Measurements on Ag2Th (P6/mmm) find a volume of 22.65 Å³/atom (diffraction).
Q: What does DFT (PBEsol) give for Ag2Th (P6/mmm)?
A: The volume is 22.0 Å³/atom.

Task: estimate the LDA (VWN) result for a two-dimensional (2D) nanosheet of VSSe (remark: doubtful).
Answer: DOS near EF (about ±0.2 eV) 0.888 states/eV per atom

Task: estimate the PBE+D3(BJ) result for WMoSe2S2 (P3m1) (4 + 4 superlattice).
Answer: ΔEf -0.79 eV/atom

Experiment gives VO2 (P42/mnm) a volume of 9.77 Å³/atom (diffraction).
Q: What does DFT (PBEsol) give for rutile vanadium dioxide?
A: The volume is 9.6 Å³/atom.

Q: What does DFT (PBE) give for BiYO2Cl2 (P2_1/m) (SL with (m, n) = (4, 4)) (remark: doubtful: it includes the strain energy of another functional's geometry)?
A: The ΔEf is -2.14 eV/atom.

Task: estimate the PBE+D3(BJ) result for a two-dimensional (2D) nanosheet of Cr2S2Se.
Answer: theoretical band-gap energy 0.00 eV

Q: What does PBE+rVV10L give for a two-dimensional (2D) nanosheet of platinum diselenide (PtSe2) (bilayer, parallel stacking, Se above subsurface Se)?
A: The ionization potential (IP) is 4.84 eV.

Task: estimate the DFT (LDA) result for a two-dimensional (2D) nanosheet of MoSeTe (180°-twisted bilayer, Te-on-Se stacking) (remark: doubtful).
Answer: electron affinity 4.80 eV

Q: What does DFT (PBEsol) give for TiRuRhCo (Pmmm)?
A: The ΔEf is -0.36 eV/atom.

Task: estimate the DFT (LDA) result for a two-dimensional (2D) nanosheet of vanadium ditelluride (VTe2) (bilayer, 180° twist, Te on top of Te).
Answer: net spin moment 0.24 μB per atom

Task: estimate the hybrid DFT (HSE06) result for a two-dimensional (2D) nanosheet of molybdenum disulphide (MoS2).
Answer: ionization potential (IP) 6.36 eV

Task: estimate the DFT (PBEsol) result for ordered In0.5Ga0.5Se0.5S0.5 (Pm) (SL with (m, n) = (3, 3)).
Answer: calculated density 5.498 g/cm3, average nearest-neighbor distance ⟨dNN⟩ 2.488 angstrom, length of lattice vector a 4.391 angstrom, lattice constant b 11.68 angstrom, unit-cell parameter c 10.45 angstrom and lattice angle β of the conventional cell 90.34 °

Task: estimate the r2SCAN+SOC result for PbSnGe2P2As2 (Cm) (SL with (m, n) = (2, 2)) (remark: doubtful: it includes the strain energy of another functional's geometry).
Answer: ΔEf 0.10 eV/atom

Task: estimate the hybrid DFT (HSE06) result for a two-dimensional (2D) nanosheet of gallium selenide (GaSe) (180°-twisted bilayer, Se-on-Ga stacking).
Answer: theoretical direct gap Eg,dir 2.534 eV

Q: What does PET-MAD-S 1.6 (machine-learned potential) give for AlInB2Sb4 (P-4m2) (1 + 1 superlattice)?
A: The compression modulus is 66 GPa.

Task: estimate the PET-OMAD-S (machine-learned potential) result for CuIr (P4/nmm) (2 + 2 superlattice).
Answer: compression modulus 239 GPa

Q: What does PET-OMat-S (machine-learned potential) give for AlCuCoV (P4mm)?
A: The volume is 12.4 Å³/atom.

Task: estimate the PBE+D3(BJ) result for PbSiC2 (P6_3mc).
Answer: ΔEf 0.85 eV/atom

Task: estimate the PBE+D3(BJ) result for a two-dimensional (2D) nanosheet of niobium disulfide (NbS2).
Answer: ΔEf -1.06 eV/atom

Task: estimate the DFT (PBE) result for In2Al2SbAs2P (Pmm2) (2 + 2 superlattice).
Answer: calculated density 4.485 g/cm3, average nearest-neighbor distance ⟨dNN⟩ 2.540 angstrom, length of lattice vector a 4.251 angstrom, lattice constant b 17.01 angstrom, unit-cell parameter c 6.004 angstrom and average distance between Sb and its 4 nearest neighbours 2.719 angstrom

Q: What does hybrid DFT (HSE06) give for a sheet of MoSSe (two layers, turned 180°, S over Se) (remark: doubtful)?
A: The electron affinity is 3.42 eV.

Task: estimate the DFT (LDA) result for Ti4Al2BiSb (Pmmm) (1 + 1 superlattice).
Answer: DOS near EF (about ±0.4 eV) 0.798 states/eV per atom

Q: What does DFT (PBEsol) give for BiLa2 (I4/mmm)?
A: The volume is 32.7 Å³/atom.

Task: estimate the r2SCAN+rVV10 result for PdCo3 (Imm2).
Answer: net spin moment 1.45 μB per atom